{"formula": "PbHgBa", "sg": "#194", "xc": "PBEsol", "enthalpy of formation [eV per atom]": -0.53}
{"formula": "SnHgAg2Se4", "sg": "#7", "xc": "r²SCAN+rVV10", "crystal density [g cm⁻³]": 6.39, "decomposition energy (negative if stable) [meV/atom]": 12, "E_coh [eV per atom]": 2.94, "measured": "SnHgAg2Se4 (orthorhombic, Pmn21): density = 6.523 g/cm³ (calculated from X-ray data)"}
{"formula": "NiFe", "sg": "#129", "xc": "r2SCAN", "enthalpy of formation [eV per atom]": -0.03}
{"formula": "TiCaF6", "sg": "#225", "xc": "PBE", "magnetic moment [μ_B/atom]": 0.00}
{"formula": "CoZr2P", "sg": "#11", "xc": "r2SCAN", "crystal density [g cm⁻³]": 6.80, "decomposition energy (negative if stable) [meV/atom]": 14, "E_coh [eV per atom]": 5.83, "DOS at the Fermi level [per eV per atom]": 0.72}
{"formula": "ordered Hf0.5Zr0.5O2", "sg": "#65", "xc": "r2SCAN", "enthalpy of formation [eV per atom]": -3.72}
{"formula": "Ti2CdO5", "sg": "#63", "xc": "r2SCAN", "crystal density [g cm⁻³]": 4.81, "decomposition energy (negative if stable) [meV/atom]": 50, "E_coh [eV per atom]": 5.87}
{"formula": "MnCa2Ge2", "sg": "#12", "xc": "r2SCAN", "enthalpy of formation [eV per atom]": -0.62}
{"formula": "LaMn2NF4", "sg": "I41/a", "xc": "r²SCAN+U", "enthalpy of formation [eV per atom]": -2.67}
{"formula": "AlBaBO4", "sg": "#14", "xc": "r2SCAN", "magnetic moment [μ_B/atom]": 0.00}
{"formula": "CsSi2BO6", "sg": "P1", "xc": "r2SCAN", "V/N [Å³/atom]": 13.5, "measured": "CsSi2BO6 (I41/acd): volume = 13.66 Å³/atom (diffraction)"}
{"formula": "Fe2Rb3Cl9", "sg": "#164", "xc": "r²SCAN+U", "maximum local magnetic moment [Bohr magnetons]": 3.97, "Js [T]": 0.00, "energy of the lowest non-ferromagnetic order relative to the ferromagnetic state [meV per magnetic atom]": -71}
{"formula": "ordered Cs0.5K0.5HgF3", "sg": "#123", "xc": "r2SCAN", "V/N [Å³/atom]": 18.8}
{"formula": "NaCsO", "sg": "#166", "xc": "rev-vdW-DF2", "calculated monolayer Eg,dir − Eg [eV]": 0.14, "ionisation energy of a free-standing layer [eV]": 2.31, "vacuum potential step across an isolated monolayer [eV]": 0.00, "calculated bulk-to-monolayer band-gap widening [eV]": -0.62, "total magnetic moment per area of an isolated single layer [μB per nm²]": 0}
{"formula": "orthorhombic CuSrO2", "case": "double counting: following, kelvin: 600", "xc": "PBEsol+DMFT at 600 K, paramagnetic", "DMFT long-time local moment along one axis in the paramagnetic state, maximum over sites [Bohr magnetons]": 0.8, "largest unscreened (instantaneous) local moment along one axis within DMFT [Bohr magnetons]": 0.93}
{"formula": "AlNi2CoCa2", "sg": "#63", "xc": "PBE", "crystal density [g cm⁻³]": 4.72, "decomposition energy (negative if stable) [meV/atom]": 119, "E_coh [eV per atom]": 3.81, "DOS at the Fermi level [per eV per atom]": 0.91}
{"formula": "Ir2CeB", "sg": "#180", "xc": "PBE", "magnetic moment [μ_B/atom]": 0.00}
{"formula": "Mn2SrO4", "sg": "#40", "xc": "r²SCAN+U+rVV10", "crystal density [g cm⁻³]": 5.32}
{"formula": "GaMn2Li2Te5", "sg": "#4", "xc": "r2SCAN", "crystal density [g cm⁻³]": 4.51, "decomposition energy (negative if stable) [meV/atom]": 62, "E_coh [eV per atom]": 3.03, "DOS at the Fermi level [per eV per atom]": 0.30}
{"formula": "VAlO4", "sg": "#58", "xc": "r2SCAN", "V/N [Å³/atom]": 18.0}
{"formula": "CoFe3Sc2", "sg": "#166", "xc": "r2SCAN", "maximum local magnetic moment [Bohr magnetons]": 2.62, "Js [T]": 0.91, "unsigned degree of spin polarisation at EF [%]": 19}
{"formula": "AuKO2", "sg": "#47", "xc": "r2SCAN", "calculated band gap [eV]": 1.52}
{"formula": "ZrBi2Rb2Se6", "sg": "#162", "xc": "r2SCAN", "r2SCAN high-frequency relative permittivity": 7.99}
{"formula": "NiCsF3", "sg": "#166", "xc": "r²SCAN+U fit to orders", "width of the magnon spectrum from mapping the energies of magnetic orders onto a spin model [meV]": 30, "θCW (fit to energies of magnetic configurations) [K]": -56, "magnon velocity from energy mapping [km/s]": 3.8, "Néel temperature in the mean-field approximation from a fit to the energies of magnetic configurations [K]": 107, "measured": "NiCsF3 (hexagonal BaNiO3 type, P63/mmc): Curie-Weiss temperature = 8 K"}